Calculated properties

Formula	Space group	Theory	Volume [Å³/atom]	expt.
YIr2P	I41/amd, No. 141	PBEsol	17.0	-
Cs2AgZn2	R-3m, No. 166	rev-vdW-DF2	41.1	-
ordered Hf0.875Ti0.125O2	P1, No. 1	r2SCAN	11.0	-
CaCu3Pt4O12	Im-3, No. 204	r2SCAN	10.6	volume = 10.50 Å³/atom (diffraction)
Sr2IrZnGe6	P4mm, No. 99	r2SCAN	20.7	-
Dy3Rh7Si4	C2/m, No. 12	r2SCAN	16.0	-
Ir2Ag	P-3m1	r2SCAN	15.1	-
TlAgO2	R-3m	r2SCAN	16.3	-
TcAl2	Fddd, No. 70	r2SCAN	14.3	-
Ag2HgGeTe3Se	Cm	r2SCAN+rVV10	29.9	-
V5Si3N	P63/mcm, No. 193	r2SCAN	11.8	-
LiCaGaN2	P21/c, No. 14	r2SCANh	11.6	-
Mg2InTaO6	R3, No. 146	r2SCAN+rVV10	11.1	-
Rb2GeS3	C2/m, No. 12	HSE06	31.8	volume = 30.40 Å³/atom (296 K, diffraction)
Ni5SbTe2	I4/mmm	r2SCAN+rVV10	16.9	-
LaMn2Si2	I4/mmm, No. 139	r2SCAN	18.5	volume = 18.03 Å³/atom (diffraction)
Y4CN	C2/m, No. 12	r2SCAN	21.9	-
Sc2NiSi	P21/m	r2SCAN+rVV10	17.3	-
BaBi3O6	R-3, No. 148	r2SCAN+rVV10	16.7	-
Al4TiO8	C2/m, No. 12	HSE06	10.1	-
YMn2O6	P-31m, No. 162	r2SCAN	11.2	-
Ti2MoB6	P6/mmm, No. 191	r2SCAN	8.5	-
W3B	Cmcm, No. 63	r2SCAN	13.3	-
Ba4Ta2O9	P63/m	r2SCAN	17.7	volume = 17.83 Å³/atom (diffraction)